DFT results

At the LDA level, TiCs2BrICl4 in I4mm, tetragonal shows a formation enthalpy of -1.9 eV atom⁻¹.
At the PET-MAD-S 1.6 (machine-learned potential) level, PtGe4 in P4/nbm shows a bulk modulus B of 81 GPa.
According to HSE06@PBE, the (11-20) surface of GaAlN2 in P3m1 (6.3 Å film) has an electron affinity of 3.3 eV.
According to PBE, a neutral Si vacancy (site 2 of 4) in GeSi4 in R-3m (30-atom cell) has an average outward displacement of the defect's nearest neighbors of -0.173 angstrom and a displacement d_max of the most displaced host atom of 0.401 angstrom.
According to PBEsol, a magnesium atom occupying a gallium lattice site (Mg(Ga)) (next to 1 As and 3 Sb) in AlGa2As2Sb in P3m1, trigonal (1 in 8) (remark: doubtful: it includes the strain energy of another functional's geometry) has a substitution energy of 0.4 eV.
At the PBE level, Al2Ga3InSb6 in P3m1, trigonal shows a formation enthalpy of -0.1 eV atom⁻¹.
According to LDA, ordered MgS0.75Te0.25 in Amm2, orthorhombic has a reciprocal of the direction-averaged inverse hole effective mass of 0.446 mₑ.
According to r2SCAN, the (11-20) surface of GaScO3 in R3c, rhombohedral (10.3 Å film) has an electron affinity of 3.4 eV.
According to PBEsol, Co2FeTi in Fm-3m, cubic has a highest Γ-point phonon frequency of the simulation cell of 271.3 cm-1, a highest spin moment of any atom of 2.734 Bohr magnetons, a direction-averaged ω_p of 4.660 eV, a direction-averaged ρλ of 8.497 10⁻¹⁶ Ω m² and a ΔE_mix vs. Pm-3m TiCo and Pm-3m FeCo of 0.332 meV atom⁻¹.
According to PBE+D3(BJ), a vanadium atom occupying a molybdenum lattice site (next to 3 S and 3 Se) in ordered W0.5Mo0.5S1.75Se0.25 in P3m1, trigonal (16.7% V) (remark: doubtful) has a M_tot per cell of 0.234 Bohr magnetons and a highest spin moment of any atom of 0.105 Bohr magnetons.
At the PBE level, the (110) surface of Zn2CuAg in P4/mmm, tetragonal (6.4 Å film) (remark: doubtful) shows a DOS near E_F (about ±0.2 eV) of 0.386 states/eV per atom.
According to PBEsol, sodium metaborate in P2_1/c, monoclinic has a mean nearest-neighbour (NN) distance of sodium for a coordination number of 4 of 2.313 angstrom.
At the PBEsol level, a neutral molybdenum-on-chromium antisite defect (Mo(Cr)) in CrMoC2 in P6_3/mmc, hexagonal (32-atom cell) shows an average outward displacement of the defect's nearest neighbors of 0.057 angstrom and a displacement d_max of the most displaced host atom of 0.059 angstrom.
According to PBEsol, the (001) surface of diamond cubic Si in Fd-3m (6.8 Å film, hydrogen-capped) has a surface formation energy with respect to the bulk and H2 molecules of 0.486 J/m2.
According to PBEsol, the (11-20) surface of CdMgTe2 in P3m1 (9.3 Å film) (remark: doubtful: it includes the strain energy of another functional's geometry) has an E_surf of 0.3 J/m2.
According to HSE06@PBE, a 2D sheet of ordered W0.5Mo0.5Te2 in Pmma, orthorhombic (2 layers) has an ionisation energy of 4.8 eV.
At the PBE+D3(BJ) level, a vanadium atom occupying a molybdenum lattice site in MoTaS4 in P-6m2, hexagonal (under -1.2% of biaxial strain in the (0001) plane, 1 in 4) (remark: doubtful) shows a DOS near E_F (about ±0.4 eV) of 0.455 states/eV per atom.
At the LDA level, In4CuMgS8 in F-43m, cubic (remark: doubtful) shows a DOS near E_F (about ±0.4 eV) of 0.310 states/eV per atom.
At the LAK level, a neutral native carbon interstitial (C(i)) in NbHf2CN2 in P3m1, trigonal (24-atom cell, from the pure elements) (remark: doubtful: it includes the strain energy of another functional's geometry) shows an E_form of 4.6 eV.
Measurements on BiCuSeO (P4/nmm) find a band gap of 0.82 eV (powder, infrared diffuse reflectance). According to PBE+D4, BiCuSeO in P4/nmm has a computed widest gap in the density of states around E_F of 0.399 eV and a computed HOMO-LUMO energy gap ΔE_HL of 0.399 eV.
As measured, Li3Sb (Fm-3m) has a volume of 17.64 Å³/atom (diffraction). According to MACE-MPA-0 (machine-learned potential), Li3Sb in Fm-3m has a cell volume per atom of 18 Å³ per atom.
In experiments on Ta2O5 (phase not stated), the electron affinity is 3.3 eV. At the vdW-DF-C09 level, the (010) surface of tantalum pentoxide in Pmmn, orthorhombic (6.5 Å film) shows an electron affinity of 3.7 eV.
According to PBEsol, a neutral niobium monovacancy (V(Nb)) in ordered Ta0.8Nb0.2C in R-3m, rhombohedral (40-atom cell) has an average outward displacement of the defect's nearest neighbors of 0.026 angstrom and a displacement d_max of the most displaced host atom of 0.075 angstrom.
At the rev-vdW-DF2 level, a sheet of PtSeTe in P3m1 (2 layers) (remark: doubtful) shows a WF of 5.3 eV.